Q: What does r²SCAN give for Ag3BiSe4 [C2/m]?
A: The volume is 23.3 Å³/atom.

Task: estimate the r²SCAN result for La2MgSnO6 [P21/c].
Answer: volume 13.0 Å³/atom

Measurements on BaB2Se6 (Cmce) find a volume of 24.85 Å³/atom (diffraction).
Task: estimate the r²SCAN result for BaB2Se6 [Cmce, no. 64].
Answer: volume 25.7 Å³/atom

Q: What does r²SCAN give for Ca2Tl8Pb [P4/mmm, no. 123]?
A: The volume is 29.9 Å³/atom.

Task: estimate the r²SCAN+U result for Ba3Fe2O6 [I4/mmm, no. 139].
Answer: volume 15.6 Å³/atom

Measurements on NaAlSi2O6 (C2/c) find a volume of 10.03 Å³/atom (diffraction).
Task: estimate the r²SCAN result for jadeite (NaAlSi2O6) [C2/c, no. 15].
Answer: volume 10.1 Å³/atom

Task: estimate the r²SCAN+rVV10 result for As2TeSe6 [C2/m, no. 12].
Answer: volume 24.3 Å³/atom

Measurements on DyTaO4 (P2/c) find a volume of 12.36 Å³/atom (diffraction).
Task: estimate the r²SCAN result for M-fergusonite dysprosium tantalate.
Answer: volume 12.2 Å³/atom

Experiment gives LiF (Fm-3m) a volume of 8.17 Å³/atom (diffraction).
Q: What does r²SCAN give for lithium fluoride [Fm-3m, no. 225]?
A: The volume is 7.9 Å³/atom.

Measurements on LiNiPO4 (Pnma) find a volume of 9.81 Å³/atom (diffraction).
Task: estimate the r²SCAN+U result for lithium nickel phosphate [Cmcm, no. 63].
Answer: volume 9.6 Å³/atom

When Na5CoO2S (P4/mmm) is measured, the volume is 18.92 Å³/atom (diffraction).
Task: estimate the r²SCAN result for Na5CoO2S [P4/mmm, no. 123].
Answer: volume 18.4 Å³/atom

Q: What does r²SCAN give for InGa2N3 [Cmc2_1, no. 36]?
A: The volume is 12.6 Å³/atom.